compound & space group & system & method & remark & calculated energy band gap [eV] & measured \\
\hline
Ba$_{2}$ZrSnO$_{6}$ & No. 123 & external pressure of 3 GPa & HSE06@PBE & - & 4.9 & BaZr0.5Sn0.5O3 (alloy, Pm-3m) at ambient pressure: band gap 4.2 eV (UV-vis diffuse reflectance at room temperature) \\
TaNbCN & No. 31 & - & DFT (PBE) & - & 0.0 & - \\
Pb$_{2}$AsVO$_{6}$ & No. 25 & - & DFT (PBE) & - & 0.0 & - \\
GeTe (germanium telluride) & - & sheet & hybrid DFT (HSE06) & - & 1.2 & - \\
FeTeS & No. 31 & under +6.75% shear between [001] and [100] & GW (G0W0 from PBE) & - & 0.7 & - \\
ordered In$_{0.75}$Al$_{0.25}$Sb & No. 8 & Cm ordering, 33% unlike pairs & PBE0 & doubtful: the k-mesh, or the interpolation on it, may be too coarse & 1.2 & - \\
RbNaH$_{2}$O$_{2}$ & No. 6 & uniaxially strained by -2% along [001] & HSE06@PBE & - & 4.4 & - \\
ordered In$_{0.5}$Ga$_{0.5}$P & No. 156 & - & HSE06@PBE & - & 1.4 & In0.5Ga0.5P (phase not stated): band gap 1.86 eV (lattice-matched to GaAs; varies with ordering) \\